When Au4Zn [R-3m] is calculated with GGA-PBEsol, the formation energy per atom is -0.07 eV/atom.
When VZn₂Ga [P4/mmm] is calculated with r²SCAN+SOC, the atomic volume is 13.7 Å^3/atom.
We ran HSE on a neutral Zn vacancy in ZnCN₂ [R3̄m] (32-atom supercell, elemental reference states) (remark: doubtful: it includes the strain energy of another functional's geometry) and found that its ΔE_f is 4.79 eV.
When TiPd₄ [I4/m] is calculated with HISS, the D(E) averaged from about 0.4 eV below to about 0.4 eV above E_F is 0.598 states/eV per atom.
When a neutral Be vacancy in BeZnTe₂ [P4̄m2] (32 atoms per supercell) is calculated with GGA-PBEsol (remark: doubtful: the moment doesn't fit the electron count, so bands are partly filled on this k-mesh), the total spin magnetic moment of the cell is 0.610 μ_B and the largest atomic spin magnetic moment is 0.038 μ_B.
We ran r²SCAN on the (010) surface of TiIrZn2 [P21/m] (8.5 Å film) and found that its work function is 4.61 eV.
We ran HSEsol on the (001) surface of CuIn4 [P4/nbm] (17.3 Å film) and found that its calculated E_g is 0.00 eV.
We ran r²SCAN on W substituting for Mo (site 2 of 4) in Mo2Ru3Co2 [P3m1] (8.33% W) and found that its D(E) averaged from about 0.4 eV below to about 0.4 eV above E_F is 0.941 states/eV per atom, its DOS spin polarization near E_F is -21.39 %, its total spin magnetic moment of the cell is 20.13 μ_B and its largest atomic spin magnetic moment is 2.016 μ_B.
When an YNbO₄(010) slab [P2/c] (16.2-Å-thick slab) is calculated with LDA, the ionization potential is 7.12 eV.
We ran HSE on a cubic TiAl₃(111) slab (9.1-Å-thick slab) (remark: doubtful) and found that its work function is 4.37 eV.
We ran GGA-PBEsol on an Ir₂MnTe₆(010) slab [C2/m] (5.9-Å-thick slab) and found that its work function is 4.83 eV.
When neutral Cu on the Co site in TaCo₄Cu [F4̄3m] (24 atoms per supercell) is calculated with optB86b-vdW, the D(E) averaged from about 0.4 eV below to about 0.4 eV above E_F is 1.229 states/eV per atom, the DOS spin polarization near E_F is -39.01 %, the total spin magnetic moment of the cell is 9.183 μ_B and the largest atomic spin magnetic moment is 0.751 μ_B.
When the (110) surface of ZrTiPd [P4/mmm] (9.0 Å film) is calculated with HSE, the work function is 3.73 eV.
We ran PET-OMAD-S (machine-learned potential) on MgCd₂Se₃ [P3̄m1] and found that its atomic volume is 21.7 Å^3/atom.
When a Pt substitutional on In in CdIn₂O₄ [I4₁/amd] (1-in-8 replacement) is calculated with AM05 (remark: doubtful), the total spin magnetic moment of the cell is 0.221 μ_B and the largest atomic spin magnetic moment is 0.080 μ_B.
When a neutral Pd vacancy (12-fold site) in Pd₅SnSi [P4/mmm] (28-atom supercell, elemental reference states) is calculated with SCAN+rVV10 (remark: doubtful: it includes the strain energy of another functional's geometry), the ΔE_f is 1.30 eV.
We ran GGA-PBEsol on a neutral O vacancy (2-fold site) in CaGa₂As₂O₇ [R32] (36 atoms per supercell) and found that its calculated widest band gap in the vicinity of the Fermi level is 3.751 eV and its calculated E_LUMO − E_HOMO is 3.751 eV.
When the neutral P self-interstitial in La₃PSe₂ [C2/m] (36-atom supercell, elemental reference states) is calculated with r²SCAN, the ΔE_f is 1.58 eV.
When the neutral Y self-interstitial in La₂YGaN [P4/mmm] (30-atom supercell, elemental reference states) is calculated with GGA-PBEsol (remark: doubtful: the cell's symmetry or starting geometry may have kept it from a lower structure), the ΔE_f is 3.19 eV.
When Ga substituting for Al (next to 8 Al, 3 Mo and 1 W) in WMo2Al8 [C2/m] (1 in 24) is calculated with r²SCAN, the unit-cell edge length a is 9.149 Å, the unit cell dimension b is 3.637 Å, the lattice constant c is 10.03 Å, the average of the 12 shortest interatomic distances from the doping site is 2.764 Å and the volume change per atom is -0.043 %.
When the neutral vacancy (site 5 of 7) in Si [P222₁] (72-atom supercell, elemental reference states) is calculated with r²SCAN+rVV10, the ΔE_f is 3.77 eV.
Measurements on ScAlO3 (Pnma) find a volume of 9.30 Å³/atom (283 K, diffraction). When ScAlO₃ [P2₁/m] is calculated with HSE, the atomic volume is 11.8 Å^3/atom.
We ran HSE on KNa3Cu4S4 [C2/m] and found that its ρ is 3.525 g/cm^3, its average nearest-neighbor distance is 2.546 Å, its unit-cell edge length a is 18.32 Å, its unit cell dimension b is 3.956 Å, its lattice constant c is 6.869 Å and its conventional unit-cell parameter β is 111.8 degrees.
When SrZn₂AlSi [I4mm] is calculated with r²SCAN, the calculated E_g is 0.00 eV.